Simulation summary

formula & space group & theory & volume per atom [Å^3/atom] & experimental value \\
\hline
Eu$_2$OCl$_3$ & C2/m, no. 12 & r²SCAN & 24.6 & - \\
Sn2TaNbSe4 & P-6m2 & r²SCAN & 23.7 & - \\
Ca$_3$Mg$_2$Pd$_3$ & P6$_3$/mcm, no. 193 & r²SCAN & 22.4 & - \\
Sc$_8$MgZr$_2$ & C2/m, no. 12 & r²SCAN & 24.5 & - \\
zinc technetium oxide ZnTc2O8 & #164 & r²SCAN+rVV10 & 15.2 & - \\
BaTiTe$_3$ & C222$_1$, no. 20 & r²SCAN+rVV10 & 31.8 & - \\
La$_2$PtIn & Cmcm, no. 63 & r²SCAN & 29.5 & - \\
KNa$_2$CrO$_4$ & I222, no. 23 & r²SCAN+U & 14.8 & - \\
(H$_3$O)K(HSO$_4$)$_2$ & P2$_1$/c, no. 14 & r²SCAN & 11.7 & - \\
C4H9N4Sb & P-1 & r²SCAN+rVV10 & 10.2 & volume = 10.90 Å³/atom (213 K, diffraction) \\
RaTi(PO$_4$)$_2$ & C2/m, no. 12 & r²SCAN & 14.4 & - \\
Ca3Ge5 & P-62m & r²SCAN & 23.5 & - \\
Sc$_8$NiGa$_3$ & P6$_3$mc, no. 186 & r²SCAN & 20.1 & - \\
BaSrSn$_4$ & P2/m, no. 10 & r²SCAN & 34.5 & - \\
BaFe(PO$_4$)$_2$ & C2/m, no. 12 & r²SCAN+U & 13.5 & - \\
C16H18O4 & P-1 & r²SCAN+rVV10 & 7.8 & - \\
Cu$_{13}$MnSn$_3$S$_{16}$ & P-43n, no. 218 & r²SCAN & 18.6 & - \\
RbCo(SO$_4$)$_2$ & P-1, no. 2 & r²SCAN+U & 14.0 & - \\
Zr$_4$Ni & P-1, no. 2 & r²SCAN & 20.5 & - \\
Cu$_8$Sn & I4/mmm, no. 139 & r²SCAN & 12.6 & - \\
Fe$_5$Si & P-3m1, no. 164 & r²SCAN & 11.5 & - \\
C30H34O8 & P-1 & r²SCAN+rVV10 & 8.5 & - \\
KNaBi$_2$Cl$_8$ & P2/m, no. 10 & r²SCAN+rVV10 & 29.8 & - \\
CsInBrCl & R3m, no. 160 & r²SCAN+rVV10 & 38.2 & - \\